DFT results

crystal & symmetry & case & measured & method & remark & result \\
\hline
titanium(IV) selenide & R3m & - & TiSe2 (hexagonal, P-3m1): density = 5.26 g/cm³ & r2SCAN+D3(BJ) & - & lattice parameter along the a axis 3.480 Å; c lattice constant 18.89 Å; volumetric mass density 5.174 g/cm^3; average distance from each atom to its closest neighbor 2.565 Å \\
Nb2W3C2N3 & P3m1 & - & - & DFT-r2SCAN & - & lattice parameter along the a axis 2.924 Å; c lattice constant 14.31 Å; volumetric mass density 12.60 g/cm^3; average distance from each atom to its closest neighbor 2.182 Å \\
Hf4CoAg & P4/mmm & - & - & DFT-r2SCAN & - & lattice parameter along the a axis 3.180 Å; c lattice constant 11.36 Å; volumetric mass density 12.74 g/cm^3; average distance from each atom to its closest neighbor 2.884 Å; average distance from Ag to its 12 nearest neighbors 3.062 Å \\
Ba3SrNb2O9 & P-3m1 & - & - & DFT-r2SCAN & - & lattice parameter along the a axis 5.958 Å; c lattice constant 7.644 Å; volumetric mass density 5.860 g/cm^3; average distance from each atom to its closest neighbor 2.173 Å; average distance from Ba to its 9 nearest neighbors 2.938 Å \\
Zr2RuZn & P4/mmm & - & - & DFT-r2SCAN & - & lattice parameter along the a axis 3.274 Å; c lattice constant 6.666 Å; volumetric mass density 8.111 g/cm^3; average distance from each atom to its closest neighbor 2.840 Å \\
Zr2SnS2Se4 & P3m1 & - & - & r2SCAN+D3(BJ) & - & lattice parameter along the a axis 3.754 Å; c lattice constant 18.24 Å; volumetric mass density 5.081 g/cm^3; average distance from each atom to its closest neighbor 2.640 Å; shortest S nearest-neighbour distance 2.565 Å; maximum first-shell bond length around sulfur 2.601 Å \\
ramsdellite titanium(IV) oxide & Pnma & - & a = 9.459, b = 2.958, c = 4.902 Å (diffraction, on the paper's own axes), density = 3.87 g/cm³ (TiO2-R (ramsdellite)) & DFT-r2SCAN & - & lattice parameter along the a axis 9.403 Å; length of lattice vector b 2.960 Å; c lattice constant 4.887 Å; volumetric mass density 3.901 g/cm^3; average distance from each atom to its closest neighbor 1.878 Å \\
L12 CrNi3 & Pm-3m & - & - & DFT-r2SCAN & - & lattice parameter along the a axis 3.528 Å; volumetric mass density 8.627 g/cm^3; average distance from each atom to its closest neighbor 2.494 Å; average distance from Ni to its 12 nearest neighbors 2.494 Å \\
Mg2SiO4 & Cmc21 & at 5 GPa & Mg2SiO4 (Pnma) at ambient pressure: density = 3.2 g/cm³ (theoretical density) & DFT-r2SCAN & - & lattice parameter along the a axis 2.743 Å; length of lattice vector b 9.287 Å; c lattice constant 9.296 Å; volumetric mass density 3.946 g/cm^3; average distance from each atom to its closest neighbor 1.834 Å; shortest Si nearest-neighbour distance 1.703 Å \\
Sn3Si2Ge & Imm2 & under biaxial strain of -1.5% in the (001) plane & - & DFT-HSE06 & - & lattice parameter along the a axis 4.211 Å; length of lattice vector b 12.54 Å; c lattice constant 6.125 Å; volumetric mass density 4.979 g/cm^3; average distance from each atom to its closest neighbor 2.497 Å; shortest Si nearest-neighbour distance 2.395 Å \\
lanthanum indium oxide & P63/mmc & under biaxial strain of +1.2% in the (0001) plane & - & DFT-HSE06 & - & lattice parameter along the a axis 3.869 Å; c lattice constant 12.17 Å; volumetric mass density 6.354 g/cm^3; average distance from each atom to its closest neighbor 2.172 Å; shortest In nearest-neighbour distance 2.062 Å; maximum first-shell bond length around indium 2.234 Å \\
Pt2ZnGa2 & P-3m1 & - & - & DFT-r2SCAN & - & lattice parameter along the a axis 4.223 Å; c lattice constant 5.228 Å; volumetric mass density 12.23 g/cm^3; average distance from each atom to its closest neighbor 2.518 Å \\
Nb3Mo2Ru & P4/mmm & - & - & DFT-r2SCAN & - & lattice parameter along the a axis 3.199 Å; c lattice constant 9.622 Å; volumetric mass density 9.643 g/cm^3; average distance from each atom to its closest neighbor 2.763 Å; average distance from Ru to its 14 nearest neighbors 2.954 Å \\
iodine(I) bromide & Cmcm & - & IBr (orthorhombic, Cmc21): density = 4.416 g/cm³ (279 K) & r2SCAN+D3(BJ) & - & lattice parameter along the a axis 6.984 Å; length of lattice vector b 4.950 Å; c lattice constant 8.681 Å; volumetric mass density 4.578 g/cm^3; average distance from each atom to its closest neighbor 2.720 Å; average distance from Br to its 2 nearest neighbors 2.720 Å \\
SrBi2O6 & P-31m & under 6 GPa pressure & SrBi2O6 (P-31m) at ambient pressure: a = 5.541, c = 5.34 Å (diffraction) & DFT-r2SCAN & - & lattice parameter along the a axis 5.522 Å; c lattice constant 5.092 Å; volumetric mass density 7.428 g/cm^3; average distance from each atom to its closest neighbor 2.136 Å; shortest O nearest-neighbour distance 2.093 Å; maximum first-shell bond length around oxygen 2.093 Å \\
CaMo2O5 & P21/m & +3% biaxial strain in the (100) plane & - & DFT-r2SCAN & - & lattice parameter along the a axis 5.077 Å; length of lattice vector b 3.437 Å; c lattice constant 12.18 Å; volumetric mass density 4.874 g/cm^3; average distance from each atom to its closest neighbor 1.946 Å; shortest Ca nearest-neighbour distance 2.379 Å \\
CsYIn2I4Br2 & P1 & +2% uniaxial deformation along [001] & - & DFT-PBEsol & doubtful & lattice parameter along the a axis 8.305 Å; length of lattice vector b 8.284 Å; shortest In nearest-neighbour distance 3.227 Å \\
Ta2WVS8 & Pmm2 & - & - & r2SCAN+D3(BJ) & - & lattice parameter along the a axis 3.259 Å; length of lattice vector b 12.22 Å; c lattice constant 5.643 Å; volumetric mass density 6.306 g/cm^3; average distance from each atom to its closest neighbor 2.412 Å \\
AgCu2Al & I-4m2 & - & - & DFT-r2SCAN & - & lattice parameter along the a axis 3.737 Å; c lattice constant 7.792 Å; volumetric mass density 7.995 g/cm^3; average distance from each atom to its closest neighbor 2.642 Å \\
Ni8Sn & I4/mmm & -1.5% biaxial strain in the (001) plane & - & DFT-r2SCAN & - & lattice parameter along the a axis 7.459 Å; c lattice constant 3.654 Å; volumetric mass density 9.610 g/cm^3; average distance from each atom to its closest neighbor 2.420 Å; shortest Ni nearest-neighbour distance 2.370 Å; maximum first-shell bond length around nickel 2.584 Å \\
YNbSi & P4/nmm & - & - & DFT-r2SCAN & - & lattice parameter along the a axis 4.013 Å; c lattice constant 7.754 Å; volumetric mass density 5.581 g/cm^3; average distance from each atom to its closest neighbor 2.811 Å \\
BaBO3 & P1 & under 1.5 GPa pressure & - & DFT-r2SCAN & doubtful: two programs disagree under PBEsol & lattice parameter along the a axis 3.758 Å; length of lattice vector b 5.438 Å; volumetric mass density 4.376 g/cm^3; maximum first-shell bond length around boron 1.432 Å; volume change -5.357 % \\
InGa2Ge & R-3m & - & - & DFT-r2SCAN & doubtful: the k-mesh, or the interpolation on it, may be too coarse & lattice parameter along the a axis 3.081 Å; c lattice constant 30.03 Å \\
Sr4GeTeI2 & P2/m & +1.5% uniaxial deformation along [100] & - & DFT-r2SCAN & - & lattice parameter along the a axis 8.428 Å; length of lattice vector b 4.729 Å; c lattice constant 8.353 Å; volumetric mass density 4.260 g/cm^3; average distance from each atom to its closest neighbor 3.230 Å; shortest I nearest-neighbour distance 3.510 Å \\